* Ni7B (Cmcm, no. 63): r2SCAN formation energy per atom -0.04 eV/atom
* SrTiC (Pmmn, no. 59): r2SCAN V/N 23.3 Å³/atom
* Nd2PdPb (I4/mmm): r2SCAN formation energy per atom -0.68 eV/atom
* PtTiF7 (P1, no. 1): r2SCAN+rVV10 density ρ 5.32 g/cm^3, formation energy ΔE_cp relative to the most competing phases 35 meV per atom, cohesive energy (E_coh) 4.52 eV/atom
* HfPdGe (Pnma, no. 62): r2SCAN net magnetic moment μ 0.00 Bohr magnetons per atom
* Sr4Lu3F17 (R-3, no. 148): HSE06 computed smallest direct band-gap energy E_g,dir 8.65 eV, computed electronic band gap E_g with SOC included 8.63 eV, density ρ 6.22 g/cm^3, formation energy ΔE_cp relative to the most competing phases -14 meV per atom
* Ta3O4N (P-1, no. 2): r2SCAN formation energy per atom -2.44 eV/atom
* MnGa3O6 (P-1, no. 2): r2SCAN+U net magnetic moment μ 0.00 Bohr magnetons per atom
* LaSc2NbS6 (Cmcm, no. 63): PET-MAD, harmonic, on a structure that the potential relaxed and DFT didn't MLIP-predicted lowest ω_opt(Γ) (< 0 if imaginary) 22 cm^-1, ML-potential frequency of the top Gamma-point phonon excluding the LO shift 414 cm^-1, MLIP-predicted frequency of the softest cell-doubling mode (negative for an unstable mode) 12 cm^-1, frequency of the most unstable phonon mode with a machine-learned interatomic potential (negative, or 0 if all modes are stable) 0 cm^-1, upper limit of the phonon spectrum predicted by an ML potential 414 cm^-1, MLIP-predicted mean phonon wavenumber 224 cm^-1
* Re4Tc5Ge (Amm2, no. 38): the RPA on the bulk modulus (on r2SCAN's orbitals) bulk modulus in the random-phase approximation 324 GPa
* MnCd (Pm-3m): r2SCAN formation energy per atom 0.07 eV/atom
* TaFe3Ru4 (P-6m2): r2SCAN density ρ 11.49 g/cm^3, formation energy ΔE_cp relative to the most competing phases 214 meV per atom, cohesive energy (E_coh) 5.83 eV/atom, electronic DOS g(E_F) 0.74 per eV per atom
* ScGa5As (P21/c, no. 14): r2SCAN density ρ 5.56 g/cm^3, formation energy ΔE_cp relative to the most competing phases 64 meV per atom, cohesive energy (E_coh) 3.40 eV/atom, electronic DOS g(E_F) 0.24 per eV per atom
* KTiCd5 (P-1, no. 2): r2SCAN V/N 23.4 Å³/atom
* Ti2Zn3Sn (Cmmm): r2SCAN (remark: the magnetic order is undecided) largest atom-resolved magnetic moment 0.34 Bohr magnetons, magnetization 0.00 T, absolute value of the spin polarization at E_F 0.00 %, E(lowest non-FM order) − E(FM) -2 meV per magnetic atom
* YVCo3 (Pmmn, no. 59): r2SCAN density ρ 6.85 g/cm^3, formation energy ΔE_cp relative to the most competing phases 67 meV per atom, cohesive energy (E_coh) 4.67 eV/atom, electronic DOS g(E_F) 0.65 per eV per atom
* MgTiNb2 (P4/nmm, no. 129): r2SCAN (remark: the magnetic order is undecided) largest atom-resolved magnetic moment 0.60 Bohr magnetons, magnetization 0.01 T, absolute value of the spin polarization at E_F 1 %, E(lowest non-FM order) − E(FM) -1 meV per magnetic atom
* MoNi2ZnP3 (P21/m, no. 11): r2SCAN+rVV10 net magnetic moment μ 0.00 Bohr magnetons per atom
* 1T'''-MoS2: r2SCAN+D4 density ρ 4.77 g/cm^3, formation energy ΔE_cp relative to the most competing phases 195 meV per atom; vs measured: MoS2 (2H, P63/mmc): density = 4.9 g/cm³
* GeRu2O5 (I41/amd, no. 141): r2SCAN density ρ 6.04 g/cm^3, formation energy ΔE_cp relative to the most competing phases 186 meV per atom, cohesive energy (E_coh) 5.00 eV/atom, electronic DOS g(E_F) 0.11 per eV per atom
* In3O2 (Cmme, no. 67): r2SCAN formation energy per atom -1.09 eV/atom
* MgCoSb6 (P-1): r2SCAN+rVV10 formation energy per atom -0.09 eV/atom
* GaNb3N6 (Pna21): r2SCAN net magnetic moment μ 0.00 Bohr magnetons per atom
* AuGaGeO5 (P-1, no. 2): r2SCAN computed band gap 1.54 eV
* CuAl2PN4 (I-42m, no. 121): r2SCAN V/N 10.0 Å³/atom
* Cu2CoSbO5 (Cm, no. 8): r2SCAN+U+rVV10 formation energy per atom -1.11 eV/atom
* BaRh2SiS6 (P-1, no. 2): r2SCAN formation energy per atom -1.01 eV/atom
* NbMnSi (P-62m, no. 189), (10-11) face: PBEsol γ_surf 2.94 J m⁻²
* FePtSi2 (P21/c): r2SCAN formation energy ΔE_cp relative to the most competing phases 33 meV per atom, electronic DOS g(E_F) 0.07 per eV per atom
* MoP (Pnma, no. 62): r2SCAN V/N 14.5 Å³/atom; vs measured: MoP (P-6m2): volume = 14.35 Å³/atom (diffraction)
* AlTi2N3 (P-3m1, no. 164), spin-paired calculation: r2SCAN formation energy per atom -1.76 eV/atom
* MgMo3O6 (Cm, no. 8): r2SCAN bulk modulus 112 GPa